First-principles data

At the SevenNet-0+D3(BJ) (machine-learned potential) level, magnesium fluorotitanate in #225 shows a V/N of 14.5 A^3/atom.
According to PBEsol, Ga3Al2P4As in #160 has a bulk modulus of 82 GPa.
According to r²SCAN, Ba3CoO6 in #12 (lattice fixed to that of Ba3IrO6) has a mean density of states in a window of roughly ±0.2 eV centred on E_F of 0.403 states/eV per atom and a spin polarization around the Fermi energy of -99.54 %.
At the PBEsol level, Pd2AuAl3 in #123 shows an elastic tensor component C33 of 184.9 GPa, an elastic tensor component C44 of 73.12 GPa, a free-carrier plasma energy averaged over all directions of 7.591 eV, a Drude ħω_p (ab-plane component) of 7.792 eV, a c-axis unscreened plasma energy of 7.175 eV and a direction-averaged ρλ of 9.752 10⁻¹⁶ Ω m².
According to r²SCAN, ordered LuP0.75Sb0.25 in #65 has a frequency of the lowest Γ-point optical mode (negative values denote imaginary frequencies) of 72.80 cm⁻¹.
According to HSE06, Ba2CaPbSe4 in #10 (remark: doubtful) has a conduction-band effective mass of 0.44 m0.
According to LDA, AlGe3C3N in #6 has a V/N of 11.5 A^3/atom.
According to r²SCAN, antifluorite dimagnesium silicide (+1% equibiaxial strain in (001)) has a frequency of the lowest Γ-point optical mode (negative values denote imaginary frequencies) of 256.7 cm⁻¹.
According to PBEsol, TiPdAl in #194 (+2% equibiaxial strain in (0001)) has a mean density of states in a window of roughly ±0.2 eV centred on E_F of 0.656 states/eV per atom, a strain energy E_s of 10.68 meV/atom and an average in-plane stress (tensile positive) of 5.671 GPa.
According to HISS, ordered Cd0.5Zn0.5Te in #156 has a calculated minimum direct band gap of 1.996 eV.
At the r²SCAN level, SrAgBi in #187 shows a V/N of 31.1 A^3/atom. Experiment gives SrAgBi (P63/mmc) a volume of 29.10 Å³/atom (diffraction).
At the r²SCAN level, MgAg2GeS4 in #111 shows an E_f of -0.63 eV atom⁻¹.
At the r²SCAN+D3(BJ) level, CuGaSTe in P-3m1 shows a frequency of the lowest Γ-point optical mode (negative values denote imaginary frequencies) of 16.98 cm⁻¹.
At the HSE06 level, Al4SiGe3P4 in Cm shows a V/N of 21.2 A^3/atom.
According to MACE-MPA-0 (machine-learned potential), CaMgSi2Al in #119 has a frequency of the lowest Γ-point optical mode (negative values denote imaginary frequencies) of 134.0 cm⁻¹.
According to PBEsol, chalcostibite CuSbS2 in Pnma (+3% uniaxial strain along [100]) has a calculated minimum direct band gap of 0.874 eV. As measured, unstrained CuSbS2 (orthorhombic chalcostibite, Pnma) has a smallest direct gap of 1.41 eV (powder, UV-VIS-NIR diffuse reflectance).